First-principles data

When Y3HfN4 (Cmmm) is calculated with PET-OMAD-S (machine-learned potential), the bulk modulus B0 is 211 GPa. We ran DFT (PBEsol) on Cu3TaS3Te (R3m) and found that its V/N is 21.2 Å^3/atom. When ordered Zr0.75Ti0.25Se2 (Cmmm) (under uniaxial strain of -1.5% in the [010] direction) is calculated with sX-LDA, the calculated band gap Eg is 0.16 eV. When BaPb3O4 (P-62c) is calculated with WC, the enthalpy of formation is -1.53 eV per atom. We ran MACE-MPA-0 (machine-learned potential) on CrRh2 (I4/mmm) and found that its V/N is 13.6 Å^3/atom. When Pd3Zn2In (P4/mmm) (under uniaxial strain of -3.6% in the [100] direction) is calculated with r2SCAN-L, the density of states N(E) averaged over approximately EF ± 0.2 eV is 0.303 states/eV per atom. When Na2MnI6 (Fm-3m) is calculated with hybrid DFT (HSE06), the density of states N(E) averaged over approximately EF ± 0.2 eV is 0.271 states/eV per atom, the degree of spin polarisation around EF is 39.57 % and the largest on-site spin moment is 4.023 Bohr magnetons. When ScPtCoCu (Pmmm) is calculated with DFT (PBEsol), the density of states N(E) averaged over approximately EF ± 0.2 eV is 0.911 states/eV per atom, the average band velocity magnitude at EF is 2.191 10⁵ m/s, the degree of spin polarisation around EF is -74.85 % and the largest on-site spin moment is 0.714 Bohr magnetons. When ordered CaAl1.5Ga2.5 (P2) is calculated with hybrid DFT (HSE06), the density of states N(E) averaged over approximately EF ± 0.2 eV is 0.137 states/eV per atom. We ran DFT (r2SCAN) on CoNi3Ag4 (R3m) and found that its net magnetic moment μ is 0.48 μB/atom. When SrHOCl (P63mc) is calculated with MACE-MPA-0 (machine-learned potential), the V/N is 19.4 Å^3/atom. We ran RPA@r2SCAN on MgZnSiAl2 (I4mm) and found that its enthalpy of formation is 0.03 eV per atom. We ran MACE-MPA-0 (machine-learned potential) on Cu3Ag (Pmmn) and found that its V/N is 13.6 Å^3/atom. When CoB (Pnma) is calculated with hybrid DFT (HSE06), the bulk modulus B0 is 343 GPa. Experiment gives LaCrO3 (R-3c) a volume of 11.79 Å³/atom (diffraction). We ran DFT (PBEsol) on rhombohedral LaCrO3 and found that its V/N is 11.4 Å^3/atom. When WNi2Si3 (Pmc2_1) is calculated with optB88-vdW, the density of states N(E) averaged over approximately EF ± 0.4 eV is 0.255 states/eV per atom. When octahydridosilsesquioxane (Si2O3H2) (R-3) is calculated with GW (G0W0@PBEsol), the calculated smallest valence-to-conduction band gap at the same k-point is 9.185 eV and the median of the optical transition energies is 14.75 eV. We ran rVV10 on C4H12AgN2O6 (C2/c) (remark: without LO-TO splitting) and found that its highest Γ-point phonon frequency is 3363 cm⁻¹. When LaLuMn2Al6 (Fm-3m) is calculated with hybrid DFT (HSE06) (remark: doubtful: it includes the strain energy of another functional's geometry), the enthalpy of formation is 0.02 eV per atom. When Ta11Mo (Cmmm) is calculated with EAM (force field), the lowest zone-center optical phonon frequency (negative if imaginary) is 69.36 cm⁻¹. When BiIn2SbTe6 (Cm) is calculated with r2SCAN+D3(BJ), the V/N is 32.7 Å^3/atom. We ran DFT (r2SCAN) on YCu2Si (Cmcm) and found that its enthalpy of formation is -0.47 eV per atom. When Ge3Si3C2 (Pm) (+1.5% biaxial strain in the (001) plane) is calculated with SCAN+rVV10, the density of states N(E) averaged over approximately EF ± 0.2 eV is 0.127 states/eV per atom. We ran DFT (PBEsol) on BaLaTi2S5 (P4/mmm) and found that its calculated band gap Eg is 0.00 eV. We ran LAK on TiV2C2 (Immm) and found that its density of states N(E) averaged over approximately EF ± 0.2 eV is 0.377 states/eV per atom. When NiPb4 (P3121) (on the lattice of NiSn4) is calculated with DFT (PBEsol), the density of states N(E) averaged over approximately EF ± 0.4 eV is 0.439 states/eV per atom. Experiment gives NbPd3 (I4/mmm) at ambient pressure a volume of 14.90 Å³/atom (diffraction). We ran mBEEF on D022 NbPd3 (I4/mmm) (at 2 GPa) and found that its V/N is 14.9 Å^3/atom. We ran LDA (VWN) on LiTiPtGa (P-43m) (remark: doubtful: it includes the strain energy of another functional's geometry) and found that its energy relative to the F-43m ordering is 259.7 meV atom⁻¹. We ran DFT (PBEsol) on ScHfZr6 (P-6m2) and found that its calculated band gap Eg is 0.00 eV. When AgC2N3 (Pnma) (at 8 GPa) is calculated with DFT (r2SCAN) (remark: doubtful), the electron effective mass is 0.71 m_0. We ran PET-OMat-S (machine-learned potential) on Pt5Ag4 (I4/mmm) and found that its V/N is 16.3 Å^3/atom. When K2SiAsP (Ima2) (under uniaxial strain of -0.8% in the [001] direction) is calculated with hybrid DFT (HSE06), the calculated band gap Eg is 1.86 eV.